Fe3(HPO4)4·4H2O (P21/c): calculated and measured properties

Volume. Calculations give 9.42 Å³/atom with r2SCAN+U. Experiment gives 9.61 Å³/atom (diffraction).